| formula | space group | theory | cell volume per atom [Å³ per atom] | expt. |
|---|---|---|---|---|
| CaO2 | I4/mmm | r2SCAN | 12.0 | - |
| hexagonal molybdenum mononitride (MoN) | P6_3/mmc | r2SCAN | 10.0 | MoN (P63mc): volume 10.01 Å³/atom (diffraction) |
| orthorhombic dichromium boride | - | r2SCAN | 9.4 | Cr2B (I4/mcm): volume 9.67 Å³/atom (diffraction) |
| monoclinic Zr2Ni2Si3 | C2/m | r2SCAN | 15.2 | - |
| orthorhombic Tm6Fe2Cd | Immm | r2SCAN | 24.3 | - |
| rhombohedral RbLaS2 | R-3m | r2SCAN+rVV10 | 30.4 | volume 30.54 Å³/atom (293 K, diffraction) |
| cubic barium bismuth oxide (BaBiO3) | Pm-3m | r2SCAN | 16.7 | BaBiO3 (C2/m): volume 16.35 Å³/atom (diffraction) |
| orthorhombic Rh7Ir5 | Cmmm | r2SCAN | 13.9 | - |
| cubic Nb3Al2C | P4_132 | r2SCAN | 14.9 | - |
| TaPd | P4/nmm | r2SCAN | 16.4 | - |
| zinc-blende CdS | F-43m | r2SCAN+rVV10 | 25.0 | volume 24.81 Å³/atom (diffraction) |
| chalcopyrite BeGeAs2 | - | r2SCAN+rVV10 | 19.6 | - |
| tetragonal HfCuGeAs | P4/nmm | r2SCAN | 16.4 | - |
| chalcopyrite BeSnAs2 | - | r2SCAN+rVV10 | 22.0 | - |
| cubic LuGa3 | Pm-3m | r2SCAN | 18.0 | volume 18.11 Å³/atom (diffraction) |
| Y3CrC3 | Cmcm | r2SCAN | 16.3 | - |
| orthorhombic La2ZrO5 | Pnma | PBEsol | 16.1 | - |
| L12 TiAl3 | Pm-3m | r2SCAN | 15.5 | - |
| orthorhombic TlIn2GaTe4 | I222 | r2SCAN | 32.6 | - |
| tetragonal YMgSn2 | I-42m | r2SCAN | 25.0 | - |
| rhombohedral Er2CuAl3 | R-3m | r2SCAN | 18.7 | - |
| rhombohedral Y4Ti3SnO14 | R-3m | r2SCAN | 12.0 | - |
| hexagonal MoNiP2 | P6_3/mmc | r2SCAN | 13.4 | - |
| Mn3Fe3Ga2 | P-4m2 | r2SCAN | 13.1 | - |
| Sc2FeC2 | C2/m | r2SCAN | 13.4 | - |
| tetragonal Ba2Zn3As2O2 | I4/mmm | r2SCAN | 19.2 | - |
| orthorhombic Sc6SiS4 | Cmcm | r2SCAN | 18.6 | - |
| tetragonal CaNi2P2 | I4/mmm | r2SCAN | 14.1 | - |
| monoclinic Ge(TeO3)2 | P2_1/c | r2SCAN | 15.3 | volume 14.81 Å³/atom (293 K, diffraction) |
| monoclinic AgIn(SeO4)2 | C2/m | r2SCAN | 14.6 | - |
| YNi4P3 | P4/mmm | r2SCAN | 13.1 | - |
| HfTaAl6 | P4/mmm | r2SCAN | 16.3 | - |